Simulation summary

[PBEsol] AlIn4P4Sb (space group No. 1): Vickers hardness (empirical estimate) = 4.775 GPa, longitudinal speed of sound in a polycrystal = 4.755 km/s, transverse speed of sound in a polycrystal = 2.594 km/s, elastic Debye temperature = 291.2 K
[PBEsol] GaBAl4N6 (space group No. 8): Vickers hardness (empirical estimate) = 19.82 GPa, longitudinal speed of sound in a polycrystal = 10.07 km/s, transverse speed of sound in a polycrystal = 5.828 km/s, elastic Debye temperature = 901.2 K
[PBEsol] Al3InAsSb3 (space group No. 8): Vickers hardness (empirical estimate) = 4.312 GPa, longitudinal speed of sound in a polycrystal = 4.486 km/s, transverse speed of sound in a polycrystal = 2.491 km/s, elastic Debye temperature = 269.8 K
[PBEsol] SiGe4C (space group No. 8): Vickers hardness (empirical estimate) = 9.920 GPa, longitudinal speed of sound in a polycrystal = 6.007 km/s, transverse speed of sound in a polycrystal = 3.612 km/s, elastic Debye temperature = 452.4 K
[PBEsol] In3GaAl2P4As2 (space group No. 8): Vickers hardness (empirical estimate) = 5.570 GPa, longitudinal speed of sound in a polycrystal = 5.253 km/s, transverse speed of sound in a polycrystal = 2.907 km/s, elastic Debye temperature = 336.5 K
[PBEsol] Al7GaP3As4Sb (space group Pm): Vickers hardness (empirical estimate) = 6.089 GPa, longitudinal speed of sound in a polycrystal = 5.995 km/s, transverse speed of sound in a polycrystal = 3.370 km/s, elastic Debye temperature = 394.9 K
[PBEsol] Ga2Al2PSb2As (space group C2): Vickers hardness (empirical estimate) = 5.513 GPa, longitudinal speed of sound in a polycrystal = 4.988 km/s, transverse speed of sound in a polycrystal = 2.839 km/s, elastic Debye temperature = 321.9 K
[PET-OMat-S+D3(BJ) (machine-learned potential)] ordered In0.25Ga0.75Sb (space group No. 215): Vickers hardness (empirical estimate) = 3.755 GPa, longitudinal speed of sound in a polycrystal = 3.794 km/s, transverse speed of sound in a polycrystal = 2.115 km/s, elastic Debye temperature = 224.9 K
[PET-OMat-S+D3(BJ) (machine-learned potential)] ordered InP0.75Sb0.25 (space group No. 215): Vickers hardness (empirical estimate) = 4.047 GPa, longitudinal speed of sound in a polycrystal = 4.262 km/s, transverse speed of sound in a polycrystal = 2.307 km/s, elastic Debye temperature = 253.1 K
[PET-MAD-S 1.6 (machine-learned potential)] GaAl6BN8 (space group No. 216): Vickers hardness (empirical estimate) = 20.38 GPa, longitudinal speed of sound in a polycrystal = 10.28 km/s, transverse speed of sound in a polycrystal = 6.050 km/s, elastic Debye temperature = 927.2 K
[PBEsol] InGaAlP2As (space group No. 8): Vickers hardness (empirical estimate) = 5.979 GPa, longitudinal speed of sound in a polycrystal = 5.455 km/s, transverse speed of sound in a polycrystal = 3.052 km/s, elastic Debye temperature = 357.3 K
[PET-OMAD-S (machine-learned potential)] GaAs: Vickers hardness (empirical estimate) = 5.676 GPa, longitudinal speed of sound in a polycrystal = 4.639 km/s, transverse speed of sound in a polycrystal = 2.667 km/s, elastic Debye temperature = 311.3 K [expt.: microindentation hardness 7.5 GPa, longitudinal speed of sound 5.2 km/s (293 K), transverse speed of sound 3.35 km/s (single crystal, 300 K, piezoelectrically active shear mode), Debye temperature 347 K (calorimetric, heat capacity from 1 to 30 K)]